Calculated properties

Calculations on Al4YB in #191 with DFT-r2SCAN yield a volume of 16 Å³ per atom.

Calculations on KH2SI in #51 with rev-vdW-DF2 yield a volume of 30 Å³ per atom.

With DFT-r2SCAN, we obtain for costibite (CoSbS) a volume of 17 Å³ per atom. When it is measured, the volume is 17.15 Å³/atom (diffraction).

With r2SCAN+rVV10, we obtain for Cs2CuScCl6 in Fm-3m a volume of 26 Å³ per atom.

With DFT-PBE, we obtain for Al2Zr in #227 a volume of 18 Å³ per atom.

With DFT-r2SCAN, we obtain for IrSrRbH6 in #216 a volume of 14 Å³ per atom.

With r2SCAN+rVV10, we obtain for RbBr2 in #139 a volume of 38 Å³ per atom.

With vdW-DF3-opt2, we obtain for KIF6 in R-3 a volume of 15 Å³ per atom.

Calculations on SnZrTe in #129 with vdW-DF3-opt2 yield a volume of 24 Å³ per atom.

With r2SCAN+rVV10, we obtain for HgPbAg2Cl6 in #148 (non-spin-polarized) a volume of 26 Å³ per atom.

Calculations on HTeO2F in #19 with r2SCAN+D4 yield a volume of 13 Å³ per atom.

With r2SCAN+D4, we obtain for BN9 in #146 a volume of 16 Å³ per atom.